DFT results

Pd₆CuIn₅ (space group C2/m), neutral In-site vacancy (V_In) (site 2 of 3), 24 atoms per supercell | DFT-r2SCAN | density of states within about 0.4 eV of the Fermi level: 0.364 states/eV per atom
SrPtAs (space group P6̄m2), (112̄0) surface, 6.4-Å-thick slab | HSEsol | work function: 3.75 eV
RuCo₂CuAl₄ (space group R3̄m), neutral Co-site vacancy (V_Co), 32-atom cell, μi = μi(pure element) | optB86b-vdW (remark: doubtful: it includes the strain energy of another functional's geometry) | defect formation energy: 0.93 eV
Ba₃Mg₂Cu₂Sb₄ (space group P3̄m1), Bi substituting for Sb (Bi_Sb) (4-fold site), 1 of 16 replaced | DFT-HSE06 (remark: doubtful: it includes the strain energy of another functional's geometry) | substitution energy: 0.42 eV
Cr₂MnZnF₈ (space group C2/m), (100) surface, 6.8-Å-thick slab | HISS (remark: not the ground state) | ionization energy: 4.86 eV
Ni₂CuAl₄ (space group Amm2), (010) surface, 5.5-Å-thick slab | DFT-r2SCAN (remark: doubtful: the cells may differ in a second way, such as a distortion that only some of them made, so their differences needn't come from the stated change) | mean distance to the nearest neighbour: 2.401 Å | distance between the film's outermost nuclei: 5.589 Å
TiPdAl (space group P6₃/mmc) | MS-B86bl | computed band gap: 0.00 eV
Ti₂AlO₅ (space group Cmcm), (001) surface, 19.3-Å-thick slab | DFT (LDA) | density of states within about 0.2 eV of the Fermi level: 0.530 states/eV per atom
FeIr₄Zn (space group P4/mmm) | DFT-r2SCAN (remark: not the ground state; doubtful; without LO-TO splitting) | top optical phonon: 248 cm-1
MgCd₂STe₂ (space group P3m1) | PET-MAD-S 1.6+D3(BJ) (machine-learned potential) (remark: without LO-TO splitting) | top optical phonon: 295 cm-1
NiCr2S4 (space group C2/m) | DFT-PBEsol | lattice constant a: 11.85 Å | lattice constant b: 3.330 Å | lattice constant c: 5.755 Å | density: 4.766 g/cm³ | mean distance to the nearest neighbour: 2.305 Å | β of the conventional cell: 116.7 °; vs experiment: b = 3.405 Å (1.8 K, powder neutron diffraction, on the paper's own axes)
PdCr₂Te₄ (space group I4₁/amd), Pb substituting for Cr (Pb_Cr), 1 of 8 replaced | rev-vdW-DF2 (remark: doubtful: it includes the strain energy of another functional's geometry) | substitution energy: 0.45 eV
GaB₄P₄Sb (space group I4̄), C substituting for P (C_P), 1 of 16 replaced | DFT-HSE06 (remark: doubtful: it includes the strain energy of another functional's geometry) | substitution energy: 2.79 eV
YSc₂InN₄ (space group Imma) | SevenNet-l3i5 (machine-learned potential) | energy of formation: -1.31 eV/atom
CrFeCoGa (space group F4̄3m), (110) surface, 4.0-Å-thick slab | DFT-PBEsol | mean distance to the nearest neighbour: 2.250 Å | distance between the film's outermost nuclei: 2.626 Å | shortest distance between two atoms: 2.142 Å
TaSn₃SSe₇ (space group Pm) | optB88-vdW | density of states within about 0.4 eV of the Fermi level: 0.238 states/eV per atom
UO₂F₂ (space group R3̄m), sheet, 2 monolayers | DFT-r2SCAN | hole mass (harmonic mean over directions): 4.692 m_e
Ba₃SrCu₂As₂O₂ (space group Pm) | SOGGA11 | computed band gap: 0.73 eV
Ti₂TaMo₆ (space group C2/m) | optB88-vdW | density of states within about 0.2 eV of the Fermi level: 0.856 states/eV per atom
thortveitite-type Sc₂Si₂O₇, Cu substituting for Si (Cu_Si), Cu doping level: 25% | DFT (LDA) (remark: doubtful: the moment doesn't fit the electron count, so bands are partly filled on this k-mesh) | net spin moment of the cell: 2.858 μB | largest spin moment on one atom: 0.991 μB
Bi₂Sb₂S₃Te₃, neutral Bi-site vacancy (V_Bi) in a sheet, 20 atoms per supercell | HSE12 (remark: doubtful) | net spin moment of the cell: 0.486 μB | largest spin moment on one atom: 0.044 μB
MnFe₂Ge, (110) film, ≈8-Å-thick layer | DFT-r2SCAN | computed band gap: 0.00 eV
BaSr₂Zn (space group P4mm), neutral Sr-site vacancy (V_Sr) (12-fold site), 32-atom cell, μi = μi(pure element) | DFT-PBEsol | defect formation energy: 0.90 eV
CaNi₂SiAs (space group I4mm), neutral interstitial As (Asᵢ), 25-atom cell, μi = μi(pure element) | DFT-HSE06 (remark: doubtful: it includes the strain energy of another functional's geometry) | defect formation energy: 2.94 eV
CsO₄Br (space group I4₁/amd), (001) surface, 14.8-Å-thick slab | DFT-HSE06 | mean distance to the nearest neighbour: 1.879 Å | distance between the film's outermost nuclei: 12.99 Å | shortest distance between two atoms: 1.608 Å
Ni₃CuAl₄ (space group Im3̄m), neutral Cu on the Al site (Cu_Al), 32 atoms per supercell | DFT-r2SCAN | density of states within about 0.4 eV of the Fermi level: 0.362 states/eV per atom
Zr₂V₃Pt (space group P6₃/mmc) | DFT-PBEsol | volume: 16.2 Å³/atom
Nb₃Co (space group Pm3̄n), neutral Co on the Nb site (Co_Nb), 32 atoms per supercell | DFT-r2SCAN | density of states within about 0.4 eV of the Fermi level: 0.988 states/eV per atom
InAl₃As₃Sb (space group R3m), (112̄0) surface, 6.3-Å-thick slab | DFT-PBEsol | electron affinity: 4.95 eV
SrPt3Ga2 (space group P6/mmm) | DFT-PBEsol | density of states within about 0.4 eV of the Fermi level: 0.298 states/eV per atom
Pb₅S₄Te (space group Immm) | N12-SX | computed smallest direct gap: 0.770 eV
beta-BiNbO₄, S substituting for O (S_O) (site 6 of 8), 1 of 16 replaced | DFT-HSE06 | computed widest gap near the Fermi level: 3.464 eV | computed gap between filled and empty levels: 3.464 eV; vs experiment: BiNbO4 (P-1): optical gap = 3.36 eV (at an unstated temperature, by diffuse reflectance, on a polycrystal)